formula & space group & case & functional & remark & result & lab value \\
\hline
BaMg$_{2}$SeS$_{2}$ & Immm & - & rMS-RPBEl & - & volume per atom 24.9 Å³ per atom & - \\
BaSiCl$_{4}$F$_{2}$ & I4/mmm & - & DFT-PBEsol & doubtful & effective mass of electrons 0.60 mₑ & - \\
Ba$_{2}$AsI & R$\bar{3}$m & - & SG4 & - & effective mass of electrons 0.42 mₑ & - \\
VNbMoP$_{3}$ & R3 & ε$_{biax}$ = -1.6% in the (0001) plane & DFT-PBEsol & without LO-TO splitting & highest phonon wavenumber at q = 0 (without LO–TO splitting) 424 cm-1 & - \\
platinum monoboride & I4$_{1}$/amd & - & r2SCAN+SOC & - & volume per atom 10.8 Å³ per atom & PtB (P63/mmc): volume = 9.91 Å³/atom (diffraction) \\
platinum & Fm$\bar{3}$m & uniaxial ε_[001] = +3%, ε$_{⊥}$ = 0 & GFN1-xTB (tight binding) & - & strain-induced change in total energy 10.24 meV per atom; applied uniaxial stress (σ > 0 for tension) 5.677 GPa & - \\
K$_{2}$YBiS$_{4}$ & P2/m & - & DFT-HSE06 & - & smallest first-neighbour distance of yttrium 2.766 angstrom; d$_{max}$ from Y to its first coordination shell 2.773 angstrom & - \\
PInO$_{3}$ & Cmc2$_{1}$ & - & DFT-r2SCAN & - & average high-frequency dielectric constant 3.848; static refractive index n(0) averaged over directions 1.962 & - \\
Al$_{2}$BP$_{3}$ & Imm2 & - & DFT-HSE06 & - & volume per atom 17.2 Å³ per atom & - \\
CdGeSe$_{2}$ & P4/mmm & - & MS2 & - & formation energy from the elements -0.32 eV per atom & - \\
BaRu$_{2}$BP & I4mm & - & DFT-HSE06 & - & formation energy from the elements -0.77 eV per atom & - \\
LiNi$_{2}$P$_{2}$ & Fmmm & - & DFT-r2SCAN & - & density of states N(E) averaged over approximately E$_{F}$ ± 0.4 eV 0.491 states/eV per atom & - \\
Re$_{3}$Si$_{4}$ & I4/mmm & at p = 8 GPa & SG4 & - & density of states N(E) averaged over approximately E$_{F}$ ± 0.2 eV 0.376 states/eV per atom & - \\
Ni$_{7}$Cu & Fm$\bar{3}$m & - & DFT-r2SCAN & - & net magnetization 0.58 μB per atom & - \\
CuMnSb & P4/nmm & - & MACE-MPA-0 (machine-learned potential) & without LO-TO splitting & highest phonon wavenumber at q = 0 (without LO–TO splitting) 217 cm-1 & - \\
RbMgH2F & P4/mmm & - & WC & - & effective mass of electrons 0.37 mₑ & - \\
CdGe$_{2}$Cl$_{6}$ & C2/m & - & r2SCAN+rVV10+SOC & - & effective mass of electrons 0.70 mₑ & - \\
B19 VPt & Pmma & - & DFT-r2SCAN & - & volume per atom 14.0 Å³ per atom & VPt (P4/mmm): volume = 14.08 Å³/atom (diffraction) \\
Cd$_{4}$PbS$_{3}$Se$_{2}$ & Imm2 & - & DFT (LDA) & - & hole conductivity effective mass (directional harmonic mean) 2.148 mₑ & - \\
Co$_{2}$FeSi & Fm$\bar{3}$m & - & DFT-r2SCAN & doubtful & spin polarization near the Fermi level 58.03 % & - \\
KTl3Br4 & Pm-3m & - & PET-OMAD-S (machine-learned potential) & - & volume per atom 35.1 Å³ per atom & - \\
GaAlBi$_{2}$ & R3m & - & DFT-PBEsol & - & volume per atom 31.9 Å³ per atom & - \\
NiAs-type scandium monotelluride & P6$_{3}$/mmc & - & MACE-MPA-0 (machine-learned potential) & - & lowest q = 0 optical phonon frequency ν$_{opt}$ (minus sign if imaginary) 110.8 cm-1 & - \\
Cs$_{2}$KNaOAt$_{2}$ & Immm & - & HSE12s+SOC & doubtful & hole conductivity effective mass (directional harmonic mean) 1.993 mₑ & - \\